[r2SCAN meta-GGA] rhombohedral Hg2CrAl3O8 (R-3m, rhombohedral): calculated density = 7.122 g/cm³, mean distance to the closest neighbouring atom = 1.970 Å, unit-cell parameter a = 5.943 Å, unit-cell edge length c = 15.14 Å, mean bond length between the Hg site and its 4 nearest neighbours = 2.177 Å
[r2SCAN meta-GGA] cubic CsSrH3 (Pm-3m, cubic), +2% axial strain in the [001] direction (remark: without LO-TO splitting): highest-frequency Γ mode without LO–TO splitting = 1055 1/cm
[r2SCAN meta-GGA] orthorhombic TaNiB (Cmcm, orthorhombic), under 2 GPa: first-shell B bond distance (max.) = 1.787 Å, volume change = -0.720 %
[r2SCAN+D3(BJ)] monoclinic WMoSSe3 (Pm, monoclinic) (remark: doubtful): m_e* = 0.65 mₑ
[r2SCAN+D3(BJ)-ATM] triclinic C17H22B10 (P-1, triclinic), under 0.5 GPa (remark: doubtful: the cell isn't fully relaxed): m_e* = 4.85 mₑ
[rev-vdW-DF2] Ga7AlSe5S3 (P3m1), +1.5% biaxial strain in the (0001) plane: mean atomic volume = 24.2 Å³ per atom
[r2SCAN meta-GGA] tetragonal CsBe4As3 (P4/mmm, tetragonal): E_form = -0.35 eV/atom
[N12] rhombohedral Sn3Se5Te (R3, rhombohedral) (remark: doubtful: it includes the strain energy of another functional's geometry): E_form = -0.29 eV/atom
[PET-OMat-S+D3(BJ) (machine-learned potential)] rhombohedral La2SnBr2 (R-3m, rhombohedral): G_Hill = 11.72 GPa, modulus of elasticity (Hill average) = 29.87 GPa, C11 = 49.24 GPa, C12 = 14.10 GPa, C13 = 14.34 GPa, C33 = 24.77 GPa
[PET-MAD-S 1.6 (machine-learned potential)] monoclinic Al5Ga3N4As4 (Cm, monoclinic) (remark: without LO-TO splitting): highest-frequency Γ mode without LO–TO splitting = 613 1/cm
[SevenNet-0 (machine-learned potential)] rhombohedral Ni7Co (R-3m, rhombohedral): C11 = 324.4 GPa, C12 = 150.5 GPa, C13 = 92.24 GPa, C33 = 373.6 GPa, C44 = 29.21 GPa
[HSE06 hybrid DFT] triclinic Ni4Al5 (P-1, triclinic): computed energy band gap = 0.00 eV
[r2SCAN meta-GGA] 1T-Nb2CS2 (P-3m1, trigonal), under 1.5 GPa: computed energy band gap = 0.00 eV [expt.: Nb2CS2 (MXene) at ambient pressure: band gap 0 eV (a metal, no gap)]
[DFT-LDA] trigonal MoPb2S4Se2 (P-3m1, trigonal) (remark: doubtful: it includes the strain energy of another functional's geometry): E_form = -0.16 eV/atom
[HSE06+D3] rhombohedral GaS (gallium(II) sulfide) (R-3m, rhombohedral), -1.2% axial strain in the [11-20] direction: computed min. direct gap = 2.793 eV, harmonic mean of the directional hole effective masses = 0.504 mₑ, ΔE vs. the undeformed cell = 1.536 meV per atom, uniaxial stress σ (positive in tension) = -1.136 GPa [expt.: GaS (3-layer polytype, R-3m): band gap 2.55 eV (film, room-temperature photoluminescence)]
[HSE06 hybrid DFT] trigonal SrSn2Te3 (P-3m1, trigonal): C13 = 30.42 GPa, C33 = 63.67 GPa, C44 = 37.96 GPa, isotropic Poisson ratio (VRH) = 0.242, v_L (polycrystal) = 3.594 km/s, polycrystalline shear wave velocity = 2.096 km/s